With DFT (r2SCAN), we obtain for U3W2Co9B4 in P6/mmm a density of 12.64 g/cm³, a cohesive energy of 5.74 eV/atom and a states at Fermi level of 0.754 per eV per atom. Calculations on Ni2Al2Si in P3m1, #156 with DFT (r2SCAN) yield a theoretical band gap of 0.0 eV. Calculations on ScMoB4 in P6/mmm with DFT (r2SCAN) yield a magnetic moment of 0.0 μB/atom. With r2SCAN+rVV10, we obtain for CsCr2F7 in Cmcm, #63 a theoretical band gap of 1.7 eV. Calculations on MnCo4P in Pmn21, #31 with DFT (r2SCAN) yield a density of 7.77 g/cm³, a cohesive energy of 4.41 eV/atom and a states at Fermi level of 0.287 per eV per atom. With DFT (r2SCAN), we obtain for Na3TiSb2 in Ibam, #72 a largest atomic moment of 0.96 μB, a magnetisation of 0.00 T and a lead of parallel spins over the best other order of -3 meV per magnetic atom. With hybrid DFT (HSE06), we obtain for cesium tetrabromopalladate(II) in P4/mmm, #123 a theoretical band gap of 2.8 eV. With DFT (r2SCAN), we obtain for AuAlS2 in R-3m, #166 a bulk modulus of 88 GPa. With r2SCAN+U, we obtain for Rb6V11O28 in Cm (remark: the magnetic order is undecided) a magnetic moment of 0.1 μB/atom. In experiments on Sr(IO3)2 (P-1), the volume is 16.06 Å³/atom (296 K, diffraction). With r2SCAN+rVV10, we obtain for strontium iodate in P-3c1, #165 a volume of 17 Å³/atom. Calculations on Cs3Cd2ZnAs3 in P-62m with HSEsol yield a magnetic moment of 0.0 μB/atom. In the lab, Fe2CuAl (F-43m) shows a saturation moment per atom of 0.825 μB (polycrystal, 5 K, SQUID magnetometry at 5 T). With DFT (PBE), we obtain for Fe2CuAl in I4/mmm, #139 a magnetic moment of 1.2 μB/atom. Experimentally, CuF2 (monoclinic distorted rutile, P21/c) has an ordered moment of 0.75 μB (for Cu, neutron powder diffraction). With r2SCAN+rVV10, we obtain for CuF2 in Pna21 a largest atomic moment of 0.74 μB, a magnetisation of 0.00 T and a lead of parallel spins over the best other order of -23 meV per magnetic atom. Calculations on MgZr3Cu4 in Im-3m, #229 with DFT (PBE) yield a formation energy of -0.1 eV/atom. With r2SCAN+rVV10, we obtain for BaCdPb in P63/mmc, #194 a formation energy of -0.6 eV/atom. Calculations on Rb2AgCuF6 in Fm-3m, #225 with DFT (r2SCAN) yield a density of 5.00 g/cm³ and a cohesive energy of 3.61 eV/atom. With r2SCAN+rVV10, we obtain for Bi2GaAlO6 in Cm, #8 a magnetic moment of 0.0 μB/atom. Calculations on KYb(CO3)2 in C2/c, #15 with DFT (r2SCAN) yield a density of 4.35 g/cm³, an energy above competing phases of -103 meV/atom and a cohesive energy of 5.71 eV/atom. With r2SCAN+U, we obtain for NiCoCl4 in P2/m a formation energy of -1.0 eV/atom. Calculations on Rb2CuMo2Br9 in R3m, #160 with DFT (r2SCAN) yield a volume of 33 Å³/atom. With r2SCAN+U, we obtain for KSc2F7 in C2, #5 (no spin) a theoretical least direct gap of 7.05 eV. Calculations on NiCoO(PO4) in Imma, #74 with DFT (r2SCAN) yield a formation energy of -1.7 eV/atom. Calculations on 2H-TaS2 in P63/mmc with r2SCAN+D4 (remark: the magnetic order is undecided) yield a magnetic moment of 0.2 μB/atom. With DFT (PBE), we obtain for AuIO4 in C2/c, #15 a volume of 15 Å³/atom.